ZrHf2SSe5 (P3m1), +1% strain along [0001], no Poisson relaxation by rVV10 (remark: without LO-TO splitting) => highest phonon wavenumber at q = 0 (without LO–TO splitting) 286 cm^-1
KBiTi2O6 (P4/mmm), cell parameters taken from KBiZr2O6 by mBJ => effective mass of electrons 1.11 m0
GeSc2TiO6 (R3) by MACE-MPA-0 (machine-learned potential) (remark: without LO-TO splitting) => highest phonon wavenumber at q = 0 (without LO–TO splitting) 629 cm^-1
HfRh3 (Pm-3m), under 10 GPa by GGA-PBEsol => calculated bandgap 0.00 eV; vs observed: HfRh3 (Cu3Au type, Pm-3m) at ambient pressure: band gap 0 eV (a metal, no gap)
TaNbP2 (Imm2), +4.5% strain along [010], no Poisson relaxation by r²SCAN => strain energy 33.05 meV atom⁻¹, uniaxial stress (+ tensile, − compressive) 14.32 GPa
CoCu3 (R-3m), -4.5% equibiaxial strain in (11-20) by vdW-DF2 => net magnetic moment μ 0.40 Bohr magnetons per atom
rhombohedral BaTiO3 (R3m), under 6 GPa by GGA-PBE => lattice parameter a 5.656 Å, c 6.950 Å, density ρ 6.033 g cm⁻³, mean nearest-neighbour distance 2.069 Å, smallest first-neighbour distance of barium 2.776 Å, distance from Ba to its farthest first-shell neighbor 2.894 Å; vs observed: BaTiO3 (P4mm) at ambient pressure: density 6 g/cm³ (300 K); BaTiO3 (R3m) at ambient pressure: a = 5.657, c = 6.957 Å (diffraction)
KScZr2O6 (Pmm2) by PBEsol+U => calculated Eg^dir 3.844 eV
HfNbCN (P3m1) by GGA-PBEsol => average volume per atom 11.2 A^3/atom
HfZr2N3 (P-6m2), +0.5% biaxial strain in the (0001) plane by RPBE => density of states within about 0.4 eV of the Fermi energy 0.248 states/eV per atom
Ga3AlN4 (P-43m), -2% equibiaxial strain in (001) by PET-OMat-S (machine-learned potential) => strain energy 8.074 meV atom⁻¹, average in-plane normal stress (+ tensile, − compressive) -5.749 GPa
RbMg4ScAs4 (P2/m), +1% biaxial strain in the (001) plane by GGA-PBE => effective mass of electrons 0.40 m0